Simulation summary

* TiWC (P3m1), (11-20) surface, 6.0 Å film: GGA-PBE E$_{vac}$ − E$_{F}$ 3.63 eV
* L12 Cu3Au (Pm-3m), (111) surface, 8.6 Å film: r²SCAN (remark: doubtful: the k-mesh, or the interpolation on it, may be too coarse) E$_{vac}$ − E$_{F}$ 4.90 eV
* AuAlSn$_{2}$ (P$\bar{3}$m1), (11$\bar{2}$0) surface, 9.0 Å slab: GGA-PBEsol E$_{vac}$ − E$_{F}$ 4.30 eV
* NaCl-type scandium phosphide, (001) surface, 5.3 Å slab: PW91 E$_{vac}$ − E$_{F}$ 4.06 eV
* ordered W$_{0.75}$Mo$_{0.25}$ (Cmmm), (010) surface, 4.5 Å slab: GGA-PBE E$_{vac}$ − E$_{F}$ 4.53 eV
* NbSSe (P6$_{3}$mc), two-dimensional crystal, 3-layer stack: r²SCAN (remark: doubtful) E$_{vac}$ − E$_{F}$ 5.79 eV
* InPbTe$_{2}$ (P4/mmm), (110) surface, 12.6 Å slab: GGA-PBEsol E$_{vac}$ − E$_{F}$ 4.36 eV
* Ti$_{4}$CN$_{3}$ (P4/mmm), (110) surface, 6.3 Å slab: WC E$_{vac}$ − E$_{F}$ 3.11 eV
* ordered Ga$_{0.2}$Al$_{0.8}$, film with its surfaces parallel to the (001) planes, slab thickness ca. 12 Å, Miller indices {311} in the underlying cubic lattice, Tl substitution at the outermost Al positions: GGA-PBEsol E$_{vac}$ − E$_{F}$ 3.70 eV
* FeNiB$_{2}$ (Pmn2$_{1}$), (010) surface, 5.1 Å slab: GGA-PBEsol E$_{vac}$ − E$_{F}$ 4.60 eV
* HfWCo (Fmmm), (110) surface, 6.4 Å slab: BLYP E$_{vac}$ − E$_{F}$ 3.50 eV
* tantalum(IV) sulfide, two-dimensional crystal: GGA-PBE E$_{vac}$ − E$_{F}$ 5.03 eV
* Li2BaGa2 (I4/mmm), (100) surface, 7.4 Å film: WC E$_{vac}$ − E$_{F}$ 2.70 eV
* RuFe$_{2}$Ni (P4/mmm), (110) surface, 8.4 Å slab: GGA-PBE E$_{vac}$ − E$_{F}$ 4.74 eV
* PdTa$_{2}$S$_{2}$Se$_{4}$ (Cm), two-dimensional crystal, number of layers: 1: r2SCAN+rVV10 (remark: doubtful) E$_{vac}$ − E$_{F}$ 5.42 eV
* RhCo (R$\bar{3}$m), (10$\bar{1}$1) surface, 6.7 Å slab: GGA-PBEsol E$_{vac}$ − E$_{F}$ 4.90 eV
* B1 tantalum monocarbide, (110) surface, 11.1 Å slab: GGA-PBE E$_{vac}$ − E$_{F}$ 4.09 eV; vs observed: TaC (Fm-3m): work function = 3.8 eV
* PbO-type iron monotelluride, two-dimensional crystal, 2-layer stack: PBE+D2 E$_{vac}$ − E$_{F}$ 4.35 eV; vs observed: FeTe (P4/nmm): work function = 4.43 eV (film, 10 layers, (001) face, UPS)
* TiNbGe$_{4}$ (F222), (110) surface, 4.4 Å slab: GGA-PBE E$_{vac}$ − E$_{F}$ 4.13 eV
* pyrite-type palladium diselenide, (001) surface, 6.2 Å slab: LDA E$_{vac}$ − E$_{F}$ 5.44 eV; vs observed: PdSe2 (puckered pentagonal layered, Pbca): work function = 4.88 eV (film, 20 layers, Kelvin probe force microscopy)
* vanadium dioxide, film with its surfaces parallel to the (100) planes, approximately 9 Å thick, with S on the outermost O sites: GGA-PBE E$_{vac}$ − E$_{F}$ 5.89 eV
* NiCr$_{2}$Te$_{4}$ (C2/m), (001) surface, 17.9 Å slab: r²SCAN (remark: doubtful) E$_{vac}$ − E$_{F}$ 4.77 eV
* C14 Be$_{2}$V, (10$\bar{1}$0) surface, 11.3 Å slab: GGA-PBEsol E$_{vac}$ − E$_{F}$ 4.12 eV
* 1T-vanadium ditelluride (P$\bar{3}$m1), two-dimensional crystal, 4-layer stack: LDA E$_{vac}$ − E$_{F}$ 4.98 eV; vs observed: VTe2 (P-3m1): work function = 4.7 eV (film, 1 layer, (001) face, 300 K, synchrotron photoemission)
* MnFeNi (I4mm), (100) surface, 3.6 Å film: GGA-PBEsol E$_{vac}$ − E$_{F}$ 4.25 eV
* PdMg$_{3}$ (Pm$\bar{3}$m), (111) surface, 4.8 Å slab: GGA-PBEsol E$_{vac}$ − E$_{F}$ 3.93 eV
* ZrGeTe (P4/nmm), (100) surface, 3.8 Å slab: GGA-PBEsol E$_{vac}$ − E$_{F}$ 4.48 eV
* CaAu$_{2}$Cd, film with its surfaces parallel to the (110) planes, approximately 7 Å thick, with In on the outermost Ca sites: WC E$_{vac}$ − E$_{F}$ 4.41 eV
* CrB (Cmcm), (001) surface, 7.2 Å film: LDA (remark: doubtful) E$_{vac}$ − E$_{F}$ 4.95 eV; vs observed: CrB (Cmcm): work function = 3.03 eV (298 K)
* ordered Zr$_{0.5}$Ti$_{0.5}$ (P$\bar{3}$m1), (10$\bar{1}$0) surface, 7.9 Å slab: GGA-PBEsol E$_{vac}$ − E$_{F}$ 3.88 eV
* MnP-type PtGe (Pnma), (010) surface, 3.7 Å film: WC E$_{vac}$ − E$_{F}$ 5.02 eV
* CuZr$_{2}$ (I4/mmm), (110) surface, 4.5 Å slab: LDA E$_{vac}$ − E$_{F}$ 4.21 eV